[r2SCAN meta-GGA] Ba4Ga6Al8SiGe (I-42m): excess enthalpy over a mechanical mixture of P-4m2 Ba2Ga3Al4Ge and P-4m2 Ba2Ga3Al4Si = -0.426 meV/atom
[WC] ordered Ga0.5Al0.5As0.5Sb0.5 (Pmc21, no. 26), (010) surface, 14.4 Å thick (remark: doubtful: it includes the strain energy of another functional's geometry): specific surface energy = 0.52 J/m²
[r2SCAN meta-GGA] Sc2NbZn (P4/mmm, no. 123), (110) surface, 8.7 Å thick: ⟨dNN⟩ = 2.788 Å, slab thickness d between the centres of the outermost atoms = 6.812 Å, shortest nearest-neighbor distance = 2.768 Å
[HSE06 hybrid DFT] Ni3AgAl4 (Im-3m, no. 229): average DOS within approximately ±0.4 eV of the Fermi level = 0.291 states/eV per atom, excess enthalpy over a mechanical mixture of Pm-3m NiAl and Pm-3m AgAl = 59.40 meV/atom
[SCAN] ordered GeS0.5Se0.5 (Pmc21, no. 26), 2D slab, 3L (remark: doubtful): ionization energy = 4.91 eV; vs experiment: GeS0.5Se0.5 (alloy, Pnma): ionisation energy 5.6 eV (XPS)
[DFT (PBEsol)] SrPbTe2 (P-31m, no. 162): average volume per atom = 35.3 Å³/atom
[r2SCAN+rVV10] tin ditelluride (P63mc, no. 186), S(Te) defect (site 1 of 2), 1 out of 16: unit cell dimension a = 4.114 Å, cell parameter along the c axis = 12.83 Å, mean distance between the dopant and its 3 nearest neighbours = 2.677 Å, relative change in mean atomic volume = -1.413 %
[revTPSS] FrCrSe2 (R3m, no. 160), (11-20) surface, 3.9 Å thick: largest single-site spin moment (m_max) = 3.094 Bohr magnetons
[r2SCAN+SOC] Sr2CaPd4Sb3 (P-4m2, no. 115), neutral v(Sb) defect (5-fold site), supercell of 30 atoms: average DOS within approximately ±0.4 eV of the Fermi level = 0.438 states/eV per atom
[DFT-LDA] Zr3SSe4Te (P3m1, no. 156), As(S) defect, 1 out of 4 (remark: doubtful: the average over energy may be far from the value at the Fermi level itself, and can even change the other way): average DOS within approximately ±0.4 eV of the Fermi level = 0.187 states/eV per atom
[r2SCAN meta-GGA] Ir6NiGa5 (Immm) (remark: doubtful): average volume per atom = 13.6 Å³/atom
[DFT (PBEsol)] Ni3AgCu4 (Pmm2, no. 25), In(Ag) defect, 1 out of 4: substitution energy = -0.57 eV
[r2SCAN+D4] B2S2O9 (C2), sheet, 3 layers: calculated lowest direct bandgap = 7.974 eV
[r2SCAN meta-GGA] In2AlN2As (Imm2, no. 44), (100) surface, 3.7 Å thick: CBM depth below vacuum = 3.40 eV
[HSE06 hybrid DFT] MgGaAlSe2TeS (P1, no. 1): average volume per atom = 26.4 Å³/atom
[r2SCAN meta-GGA] Al6AsSb5 (C2, no. 5), (100) surface, 6.4 Å thick: ionization energy = 5.31 eV